{"compound": "ordered MoS1.5Se0.5", "space_group": "P3m1", "system": "-1% uniaxial strain along [1-100]", "method": "HSE06@PBE", "theoretical minimum direct energy gap [eV]": 2.002}
{"compound": "SrTiO3", "space_group": "Pnma", "system": "on the lattice of SrHfO3", "method": "RPBE", "electron effective mass [m_0]": 0.63, "experiment": "SrTiO3 (phase not stated): electron mass 5.1 m_e (7.5e+19 carriers per cm³, 4.2 K, density-of-states, all ellipsoids, n-type hydrogen-reduced, magnetic susceptibility)"}
{"compound": "SrIr2", "space_group": "Fd-3m", "system": "-1% biaxial strain in the (001) plane", "method": "DFT-PBEsol", "electronic DOS in a window of about ±0.2 eV centered on the Fermi energy [states/eV per atom]": 1.023, "strain-induced change in total energy [meV atom⁻¹]": 2.443, "mean in-plane stress σ∥ (positive = tensile) [GPa]": -2.158}
{"compound": "KLaSn2O6", "space_group": "P4/mmm", "system": "+2% biaxial strain in the (110) plane", "method": "DFT-PBE", "electron effective mass [m_0]": 0.18}
{"compound": "2H-SiC", "method": "MACE-MPA-0 (machine-learned potential)", "remark": "without LO-TO splitting", "highest Γ-point phonon frequency [cm⁻¹]": 835, "experiment": "SiC (3-layer polytype, F-43m): highest zone-centre phonon 795 cm⁻¹ (Raman)"}
{"compound": "MnAu2", "space_group": "I4/mmm", "method": "DFT-PBE", "lattice constant a [Å]": 3.400, "length of lattice vector c [Å]": 8.760, "mass per unit volume [g/cm^3]": 14.72, "average nearest-neighbor distance [Å]": 2.785, "d_min(Mn–first shell) [Å]": 2.785, "maximum distance from Mn to its first-shell neighbors [Å]": 2.974, "experiment": "a = 3.363 Å (body-centred tetragonal, powder, Debye-Scherrer X-ray diffraction), density 15.33 g/cm³ (body-centred tetragonal, powder, Debye-Scherrer X-ray diffraction)"}
{"compound": "NaLaVO4", "space_group": "I4mm", "system": "spins alternating (001) planes", "method": "DFT-PBE", "mass per unit volume [g/cm^3]": 5.194, "average nearest-neighbor distance [Å]": 2.047}
{"compound": "La2OSe2", "space_group": "P2_1/c", "system": "-1.6% biaxial strain in the (001) plane", "method": "DFT-PBEsol", "strain-induced change in total energy [meV atom⁻¹]": 5.055, "mean in-plane stress σ∥ (positive = tensile) [GPa]": -2.108}
{"compound": "LiSbS3", "space_group": "R3c", "method": "DFT-PBE", "remark": "without LO-TO splitting", "highest Γ-point phonon frequency [cm⁻¹]": 314}
{"compound": "BaCaSb4O12", "space_group": "P-31m", "method": "DFT-PBEsol", "atomic volume [Å³/atom]": 14.6}
{"compound": "Ag2TaNbO6", "space_group": "C2", "method": "DFT-PBE", "electron effective mass [m_0]": 0.71}
{"compound": "InGaS2", "space_group": "P-6m2", "method": "PBE+D3(BJ)", "directional harmonic mean hole mass ⟨1/mh*⟩⁻¹ [m_0]": 0.333, "VRH shear modulus G [GPa]": 18.82, "isotropic Young's modulus in the Voigt–Reuss–Hill (VRH) scheme [GPa]": 47.34, "elastic modulus C11 [GPa]": 89.80, "elastic modulus C12 [GPa]": 28.23}
{"compound": "YNi2B2C", "space_group": "I4/mmm", "system": "+1% biaxial strain in the (001) plane", "method": "vdW-DF-cx", "electronic DOS in a window of about ±0.2 eV centered on the Fermi energy [states/eV per atom]": 0.461, "strain-induced change in total energy [meV atom⁻¹]": 2.066, "mean in-plane stress σ∥ (positive = tensile) [GPa]": 3.174}
{"compound": "Ge5SiN8", "space_group": "I-4", "system": "+1.2% biaxial strain in the (001) plane", "method": "DFT-PBEsol", "atomic volume [Å³/atom]": 11.1}
{"compound": "β-NaS", "space_group": "P6_3/mmc", "method": "optB88-vdW", "electron effective mass [m_0]": 0.45}
{"compound": "mcconnellite (CuCrO2)", "method": "PBE0", "remark": "not the ground state", "magnetization M [μB/atom]": 0.75}
{"compound": "CsSnClI2", "space_group": "Pmmm", "system": "-1% uniaxial strain along [010]", "method": "LAK", "theoretical minimum direct energy gap [eV]": 2.145}
{"compound": "Mo12Pt2AgAl", "space_group": "P2/m", "method": "EAM (force field)", "bulk modulus B [GPa]": 234}
{"compound": "Ni5Au2", "space_group": "C2/m", "system": "-3% biaxial strain in the (001) plane, other dimensions held", "method": "DFT-PBE", "electronic DOS in a window of about ±0.2 eV centered on the Fermi energy [states/eV per atom]": 1.601, "spin polarization near the Fermi level [%]": -76.25, "highest spin magnetic moment among all atomic sites [μB]": 0.520, "strain-induced change in total energy [meV atom⁻¹]": 30.75, "mean in-plane stress σ∥ (positive = tensile) [GPa]": -13.64}
{"compound": "Hf3SnS8", "space_group": "I-42m", "method": "DFT (LDA)", "theoretical minimum direct energy gap [eV]": 1.119}
{"compound": "YScGa2O6", "space_group": "P2_1/c", "method": "MACE-MPA-0 (machine-learned potential)", "E_form [eV per atom]": -2.71}
{"compound": "Ba2LaPO6", "space_group": "Fm-3m", "method": "WC", "atomic volume [Å³/atom]": 13.8}
{"compound": "HfPbO4", "space_group": "P-4m2", "method": "DFT-r2SCAN", "atomic volume [Å³/atom]": 12.0}
{"compound": "TiRu3Al6", "space_group": "Amm2", "system": "+2% biaxial strain in the (010) plane", "method": "PBE+rVV10L", "electronic DOS in a window of about ±0.2 eV centered on the Fermi energy [states/eV per atom]": 0.436}
{"compound": "ZnO", "space_group": "P6_3/mmc", "method": "PBE+D3(BJ)", "E − EWZ [meV atom⁻¹]": 264.8}
{"compound": "brucite-type H2CoO2", "system": "+0.8% biaxial strain in the (0001) plane", "method": "rev-vdW-DF2", "remark": "doubtful: the average over energy may be far from the value at the Fermi level itself, and can even change the other way", "electronic DOS in a window of about ±0.2 eV centered on the Fermi energy [states/eV per atom]": 0.959}
{"compound": "HfSi", "space_group": "Cmmm", "method": "MACE-MPA-0 (machine-learned potential)", "min. optical phonon freq. at Γ (imag. as negative) [cm⁻¹]": 30.09}
{"compound": "B1 ScSb", "system": "+1% uniaxial strain along [001]", "method": "SevenNet-0 (machine-learned potential)", "min. optical phonon freq. at Γ (imag. as negative) [cm⁻¹]": 126.4}
{"compound": "K5AuPBi", "space_group": "P63mc", "method": "revPBE", "theoretical minimum direct energy gap [eV]": 0.719}
{"compound": "MgCu4Sn-type MgGdNi4", "method": "LAK", "atomic volume [Å³/atom]": 14.8}
{"compound": "LiPdAl2", "space_group": "Fm-3m", "method": "DFT-PBEsol", "E_form [eV per atom]": -0.65}
{"compound": "CdPb3Cu2O6", "space_group": "P4mm", "method": "DFT (LDA)", "magnetization M [μB/atom]": 0.00}